First-principles data

Q: What does MACE-MPA-0 (machine-learned potential) give for ThCr2Si2-type YIr2Si2?
A: The atomic volume is 16.6 Å^3/atom.
In the lab, YIr2Si2 (P4/nmm) shows a volume of 16.12 Å³/atom (293 K, diffraction).

Task: estimate the PET-OMAD-S (machine-learned potential) result for ZrTaGe2 (R-3m, rhombohedral).
Answer: bulk modulus K 137 GPa

Task: estimate the LDA result for CsK2P (Fm-3m, cubic).
Answer: electron effective mass m* 0.14 mₑ

Q: What does r2SCAN+rVV10 give for GaBP2 (R3m, rhombohedral) ((0001)-plane biaxial strain: +3%)?
A: The computed minimum direct band gap is 1.222 eV.

Q: What does GGA-PBE give for NaSbF6 (Fm-3m, cubic) (10 GPa)?
A: The computed minimum direct band gap is 5.759 eV.

Task: estimate the GGA-PBE result for Ga2AlN3 (I-4m2, tetragonal).
Answer: computed band gap 2.46 eV
Experiment gives Ga2AlN3 (alloy, P63mc) a band gap of 4.09 eV (film, photoluminescence peak).

Q: What does GGA-PBEsol give for BaAlGe (P-6m2, hexagonal)?
A: The atomic volume is 27.5 Å^3/atom.

Task: estimate the TPSS result for rutile SnO2 ((001)-plane biaxial strain: +1.5%).
Answer: electron effective mass m* 0.18 mₑ
In the lab, unstrained SnO2 (P42/mnm) shows an electron mass of 0.3 m_e (density-of-states).